Computed values

1. cubic CdSe(110)/AgAlTe₂(101) stack, lattice match 2: r²SCAN+rVV10 with HSE06 band edges valence band step from AgAlTe₂ to CdSe -0.688 eV, conduction band step from AgAlTe₂ to CdSe -1.26 eV
2. Al₂Si₈C₉O (Pmc2₁, No. 26): r²SCAN+rVV10 mass per unit volume 3.20 g/cm3, decomposition energy (negative if stable) 32 meV per atom, energy of cohesion 6.45 eV atom⁻¹
3. Mn2Ga5 (P4/mbm): r2SCAN (remark: the magnetic order is undecided) total magnetic moment per atom 0.73 Bohr magnetons per atom; vs experiment: saturation moment per atom = 0.3871 μB (magnetisation measurement)
4. CaZr0.5Ge0.5O3/Ba0.5Sr0.5TiO3 on CaZr0.5Ge0.5O3(001): a dielectric-dependent hybrid + SOC valence band step from Ba₀.₅Sr₀.₅TiO₃ to CaZr₀.₅Ge₀.₅O₃ -0.895 eV, calculated band gap of CaZr₀.₅Ge₀.₅O₃ 6.66 eV, calculated band gap of Ba₀.₅Sr₀.₅TiO₃ 3.30 eV
5. Ta₃N₅(001) on SnO₂(100): r²SCAN+rVV10 work of separation 1.03 J/m², shortest film–substrate distance 2.08 Å, interface dipole -0.931 eV
6. TiSi(110) on cubic C(100): r²SCAN+rVV10 (remark: this method failed a lab check: work of separation) work of separation 3.19 J/m²
7. Sc3AlO2 (P63/mmc): PBEsol total magnetic moment per atom 0.00 Bohr magnetons per atom
8. WN(0001) on Nb₃Au(111): r²SCAN+rVV10 work of separation 5.74 J/m², shortest film–substrate distance 2.64 Å, Φ(WN) − Φ(Nb₃Au) 1.41 eV
9. InSb(110) on InF₃(011̄2): r²SCAN+rVV10 work of separation 0.746 J/m², shortest film–substrate distance 2.06 Å, interface dipole -1.01 eV
10. Ir(111) on ZrO2(100) (polar orthorhombic hafnia structure): r²SCAN+rVV10 (remark: this method failed a lab check: a work of adhesion's change between two substrates) work of separation 1.68 J/m², work of adhesion W_ad (at most 2γ_metal) 1.68 J/m², equilibrium contact angle 115 °
11. cubic NbN(100) on CaO(100): r²SCAN+rVV10 (remark: this method failed a lab check: work of separation) work of separation 0.703 J/m²
12. C2/m TiO(20-1) on Pm-3m SrTiO3(100): r²SCAN+rVV10 shortest film–substrate distance 1.95 Å, interface dipole -1.06 eV
13. Li₂Se(111) on cubic CuI(111)B, lattice match 3: r²SCAN+rVV10 work of separation 0.453 J/m², shortest film–substrate distance 2.29 Å, interface dipole -0.950 eV
14. P42/nmc ZrO2(001) on C2/c SrSiO3(100), fit 2: r²SCAN+rVV10 with HSE06 band edges valence band step from SrSiO₃ to ZrO₂ 0.310 eV, conduction band step from SrSiO₃ to ZrO₂ -0.455 eV
15. Pnnm RuSb2(010) on Pmc21 ScAlN2(100) [wurtzite (11-20)]: r²SCAN+rVV10 with HSE06 band edges valence band step from ScAlN₂ to RuSb₂ 1.70 eV, conduction band step from ScAlN₂ to RuSb₂ -1.99 eV
16. hexagonal NbN(101̄0) on ScPt₃(110), lattice match 2: r²SCAN+rVV10 work of separation 3.03 J/m², shortest film–substrate distance 2.02 Å, Φ(NbN) − Φ(ScPt₃) 0.765 eV
17. CdTe/CdₓMg₁₋ₓTe (x = 0.5625) (substrate: CdTe(001)): HSE06 + SOC conduction band step from CdTe to Cd₀.₅₆₂₅Mg₀.₄₃₇₅Te 0.397 eV, valence band step from Cd₀.₅₆₂₅Mg₀.₄₃₇₅Te to CdTe 0.277 eV, calculated band gap of CdTe 1.27 eV, calculated band gap of Cd₀.₅₆₂₅Mg₀.₄₃₇₅Te 1.94 eV
18. Y₄C₅(010) contact on hexagonal BN(0001), lattice match 2: r²SCAN+rVV10 with HSE06 band edges (remark: this method failed a lab check: a barrier's change between two metals on one substrate) Φ_Bn 1.75 eV, Φ_Bp 3.77 eV
19. Na₂S(111) on GaP(111)B: r²SCAN+rVV10 work of separation 0.929 J/m², shortest film–substrate distance 2.21 Å, interface dipole -1.93 eV
20. Sr4Cd4SbAs3F4 (P4mm): an estimate of the branch point (r²SCAN+rVV10) E_BP − E_VBM -0.23 eV
21. TaSe₂–monolayer MoSe₂ interface: r²SCAN+rVV10 with HSE06 band edges (remark: this method failed a lab check: a barrier's change between two contacts, against spectra) Φ_Bn 1.59 eV, Φ_Bp 0.219 eV
22. 4H-SiC with a BYO₃ overlayer: r²SCAN with hybrid band edges (remark: a learned potential made the glass) valence band offset (VBO, barrier for holes) 2.61 eV
23. CaTiO₃(100) on GdAlO₃(100), lattice match 2: r²SCAN+rVV10 work of separation 3.38 J/m², shortest film–substrate distance 1.91 Å, interface dipole -0.440 eV
24. CdTe(100)/Ba₅Sb₄(100) stack: r²SCAN+rVV10 with HSE06 band edges valence band step from Ba₅Sb₄ to CdTe -0.701 eV, conduction band step from Ba₅Sb₄ to CdTe -0.123 eV
25. W₅Si₃(110) on cubic C(110): r²SCAN+rVV10 shortest film–substrate distance 1.84 Å
26. R-3 MgTiO3(0001) on P63/mmc MoS2(0001): r²SCAN+rVV10 work of separation 0.467 J/m², shortest film–substrate distance 2.68 Å, interface dipole -0.150 eV
27. MgGeN₂(010)/ZnO(112̄0) stack: r²SCAN+rVV10 with HSE06 band edges valence band step from ZnO to MgGeN₂ 0.206 eV, conduction band step from ZnO to MgGeN₂ 1.85 eV
28. full-Heusler Ru₂TiAl, partner: Cu(001): r2SCAN r2SCAN work of adhesion to Cu(001) 3.39 J/m², adhesion-to-cohesion ratio for contact with copper (001) at the r²SCAN level 0.97, specific interfacial energy in contact with copper (001) using the r2SCAN functional 0.82 J/m²
29. cubic ZnS(110) on CuGaS₂(101), lattice match 2: r²SCAN+rVV10 work of separation 0.464 J/m², shortest film–substrate distance 2.20 Å, interface dipole 0.0594 eV
30. Fm-3m Li2O(111) on R-3 MnTiO3(0001): r²SCAN+rVV10 with HSE06 band edges valence band step from MnTiO₃ to Li₂O -1.23 eV, conduction band step from MnTiO₃ to Li₂O 2.08 eV
31. ZnO(112̄0)/CaTiO₃(010) stack: r²SCAN+rVV10 with HSE06 band edges valence band step from CaTiO₃ to ZnO 0.469 eV, conduction band step from CaTiO₃ to ZnO -0.936 eV
32. In(101) contact on K₂Te(110), lattice match 2: r²SCAN+rVV10 with HSE06 band edges (remark: this method failed a lab check: a barrier's change between two metals on one substrate) Φ_Bn 0.954 eV, Φ_Bp 1.83 eV